formula & space group & system & functional & remark & E$_{form}$ [eV per atom] & experiment \\
\hline
lithium iron bismuth oxide Li$_{2}$Fe$_{3}$BiO$_{8}$ & R$\bar{3}$m & - & PBE+U & - & -1.75 & - \\
W$_{2}$IrPt intermetallic & Pmm2 & - & GGA-PBE & - & -0.28 & - \\
In2B4N5As & Cm & - & GGA-PBE & doubtful: it includes the strain energy of another functional's geometry & -0.39 & - \\
Ta$_{2}$W$_{3}$CN$_{4}$ & Cm & - & PET-MAD-S 1.6 (machine-learned potential) & - & -0.66 & - \\
willemite-II Si3N4 & I-43d & - & PET-OMat-S+D3(BJ) (machine-learned potential) & - & -1.21 & Si3N4 (P63): formation enthalpy -828 kJ/mol (powder, 298.15 K, fluorine combustion calorimetry) \\
niobium platinum telluride NbPtTe$_{4}$ & P2/m & - & PET-OMat-S (machine-learned potential) & doubtful: it includes the strain energy of another functional's geometry & -0.27 & - \\
strontium iron zirconium oxide SrFe$_{2}$ZrO$_{6}$ & Imm2 & - & GGA-PBEsol & - & -2.25 & - \\
CoIrNi2Ge4 & Pm & - & MACE-MPA-0 (machine-learned potential) & - & -0.29 & - \\
K2TaNbO6 & Pmm2 & - & GGA-PBE & doubtful: it includes the strain energy of another functional's geometry & -2.58 & - \\
potassium silver ruthenium fluoride K$_{2}$AgRuF$_{6}$ & Fm$\bar{3}$m & - & GGA-PBE & doubtful: it includes the strain energy of another functional's geometry & -1.95 & - \\
vanadium tantalum niobium carbide VTa$_{2}$NbC$_{4}$ & Pmm2 & - & GGA-PBEsol & - & -0.59 & - \\
zirconium molybdenum tungsten silicide Zr$_{2}$MoWSi$_{8}$ & C222 & - & MACE-MPA-0 (machine-learned potential) & - & -0.38 & - \\
scandium indium bismuth oxide ScInBi$_{2}$O$_{6}$ & R3 & - & GGA-PBE & - & -1.87 & - \\
Ni$_{2}$PAs & Amm2 & Amm2-ordered, unlike-pair fraction 61% & GGA-PBEsol & - & -0.39 & - \\
copper tin oxide CuSn$_{5}$O$_{6}$ & P4mm & - & PBE+D3(BJ) & - & -1.19 & - \\
PbZnSSe & P$\bar{6}$m2 & - & rev-vdW-DF2 & - & -0.33 & - \\